{"compound": "As4BiLa5", "space_group": "No. 139", "method": "TASK", "electronic DOS in a window of about ±0.4 eV centered on the Fermi energy [states/eV per atom]": 0.039}
{"compound": "MnP-type zirconium monotelluride", "method": "optB86b-vdW", "volume per atom [A^3/atom]": 24, "measured": "volume = 24.20 Å³/atom (293 K, diffraction)"}